Calculated properties

With LDA, we obtain for Cd2Mg3Rh [P4/mmm] a frequency of the lowest Γ-point optical mode (negative values denote imaginary frequencies) of 73.02 cm⁻¹.

With PBEsol, we obtain for AlCuNiZr [F-43m] a frequency of the lowest Γ-point optical mode (negative values denote imaginary frequencies) of 121.2 cm⁻¹.

Calculations on As2BeCsK2Rb [R3m] with PBEsol yield a frequency of the lowest Γ-point optical mode (negative values denote imaginary frequencies) of 30.82 cm⁻¹.

Calculations on PtWZr6 [I4/mmm] (uniaxially strained by -0.8% along [110]) with HSE06 yield a frequency of the lowest Γ-point optical mode (negative values denote imaginary frequencies) of 103.7 cm⁻¹.

Calculations on ordered In0.5Al0.5TiSb2 [R3m] with SevenNet-0 (machine-learned potential) yield a frequency of the lowest Γ-point optical mode (negative values denote imaginary frequencies) of 20.60 cm⁻¹.

With r2SCAN, we obtain for MgSbSr [I4/mmm] a frequency of the lowest Γ-point optical mode (negative values denote imaginary frequencies) of 64.88 cm⁻¹.

Calculations on Al2Cu3Ru [Cmmm] with r2SCAN yield a frequency of the lowest Γ-point optical mode (negative values denote imaginary frequencies) of 135.0 cm⁻¹.

With PET-OMAD-S (machine-learned potential), we obtain for ordered Hg0.4Zn0.6S0.2Se0.8 [R3m] ((11-20) in-plane biaxial strain of +2.4%) a frequency of the lowest Γ-point optical mode (negative values denote imaginary frequencies) of 20.67 cm⁻¹.

Calculations on Au4LaSn [P6/mmm] with HSE06 yield a frequency of the lowest Γ-point optical mode (negative values denote imaginary frequencies) of 31.61 cm⁻¹.

Calculations on wurtzite GaP [P63mc] (at 1 GPa) with r2SCAN yield a frequency of the lowest Γ-point optical mode (negative values denote imaginary frequencies) of 80.86 cm⁻¹, an average high-frequency dielectric constant of 9.145 and a static refractive index n(0) averaged over directions of 3.024. Measurements on GaP (F-43m) at ambient pressure find an electronic permittivity of 9.11 and a refractive index of 2.964 (at 10000 nm).

With PET-OMat-S (machine-learned potential), we obtain for ordered Mg0.5Zn0.25Hg0.25S [P-42m] a frequency of the lowest Γ-point optical mode (negative values denote imaginary frequencies) of 44.61 cm⁻¹.

Calculations on CuGe2HfPd [I-4m2] with PBEsol yield a frequency of the lowest Γ-point optical mode (negative values denote imaginary frequencies) of 88.49 cm⁻¹.

Calculations on AlCo7 [Fm-3m] (uniaxially strained by -1.5% along [001]) with MEAM (force field) yield a frequency of the lowest Γ-point optical mode (negative values denote imaginary frequencies) of -82.02 cm⁻¹.

Calculations on ordered Cs0.2Rb0.4K0.4H [C2/m] with SevenNet-l3i5 (machine-learned potential) yield a frequency of the lowest Γ-point optical mode (negative values denote imaginary frequencies) of 45.63 cm⁻¹.

Calculations on BiInTi6 [P-6m2] with r2SCAN yield a frequency of the lowest Γ-point optical mode (negative values denote imaginary frequencies) of 68.95 cm⁻¹.

With LDA, we obtain for CdZn2Se3 [P3m1] a frequency of the lowest Γ-point optical mode (negative values denote imaginary frequencies) of 36.58 cm⁻¹.

Calculations on W2TaMo3 [P4mm] with HSE06 yield a frequency of the lowest Γ-point optical mode (negative values denote imaginary frequencies) of 91.31 cm⁻¹.

Calculations on BiIn2Ni4SbTi4 [I-4] ((001) in-plane biaxial strain of -1.5%) with PBEsol yield a frequency of the lowest Γ-point optical mode (negative values denote imaginary frequencies) of 91.74 cm⁻¹.

Calculations on Ca4Pt [Pm-3m] with HSE06 yield a frequency of the lowest Γ-point optical mode (negative values denote imaginary frequencies) of 54.42 cm⁻¹.

Calculations on Lu5N4 [R-3m] with r²SCAN+D3(BJ) yield a frequency of the lowest Γ-point optical mode (negative values denote imaginary frequencies) of 49.90 cm⁻¹.

Calculations on Al5GaP5Sb [P3m1] with PET-OMat-S (machine-learned potential) yield a frequency of the lowest Γ-point optical mode (negative values denote imaginary frequencies) of 45.84 cm⁻¹, an isotropic average of the lattice thermal conductivity tensor at room temperature of 21.01 W/mK, an in-plane (⊥ c) lattice thermal conductivity at room temperature of 26.69 W/mK, a lattice thermal conductivity κ_L along c at room temperature of 9.648 W/mK and an orientation-averaged phonon thermal conductivity at room temperature for isotopically pure material of 21.20 W/mK.

Calculations on ordered GaAs0.25Sb0.75 [Pmm2] (lattice parameters set to In4AsSb3 values) with r2SCAN yield a frequency of the lowest Γ-point optical mode (negative values denote imaginary frequencies) of 58.52 cm⁻¹.

With SevenNet-0+D3(BJ) (machine-learned potential), we obtain for C4S6 [P21/c] a frequency of the lowest Γ-point optical mode (negative values denote imaginary frequencies) of 53.69 cm⁻¹.

With HSE06+D3, we obtain for Br2GaI [P-1] (at p = 6 GPa) a frequency of the lowest Γ-point optical mode (negative values denote imaginary frequencies) of 45.59 cm⁻¹.

With MACE-MPA-0 (machine-learned potential), we obtain for Ba3SiS4O [R3m] (on the lattice of Ba3GeS4O) a frequency of the lowest Γ-point optical mode (negative values denote imaginary frequencies) of 38.59 cm⁻¹.

Calculations on Mn6NbTa2V3 [Cmmm] (+3% equibiaxial strain in (010), other strain components zero) with PBEsol yield a frequency of the lowest Γ-point optical mode (negative values denote imaginary frequencies) of 103.1 cm⁻¹.

With PBEsol, we obtain for InGaAl2P4 [Amm2] a frequency of the lowest Γ-point optical mode (negative values denote imaginary frequencies) of 59.50 cm⁻¹, an isotropic average of the lattice thermal conductivity tensor at room temperature of 29.26 W/mK and an orientation-averaged phonon thermal conductivity at room temperature for isotopically pure material of 29.55 W/mK.

With PET-OMat-S (machine-learned potential), we obtain for Pd2Ta [Immm] (+3.6% equibiaxial strain in (001), other strain components zero) a frequency of the lowest Γ-point optical mode (negative values denote imaginary frequencies) of 93.52 cm⁻¹.

Calculations on ZrPd3Au2 [Cmmm] (+2% biaxial strain in the (001) plane) with HSE06 yield a frequency of the lowest Γ-point optical mode (negative values denote imaginary frequencies) of 71.30 cm⁻¹.

Calculations on C3Si2Zr [Imm2] (uniaxially strained by -3% along [010]) with r2SCAN yield a frequency of the lowest Γ-point optical mode (negative values denote imaginary frequencies) of 170.1 cm⁻¹.

With PBEsol, we obtain for ordered LiMg0.5Cd0.5Sb [P-4m2] a frequency of the lowest Γ-point optical mode (negative values denote imaginary frequencies) of 56.63 cm⁻¹.

With optB88-vdW, we obtain for AsI6Li2Tl [R-3] a frequency of the lowest Γ-point optical mode (negative values denote imaginary frequencies) of 32.01 cm⁻¹.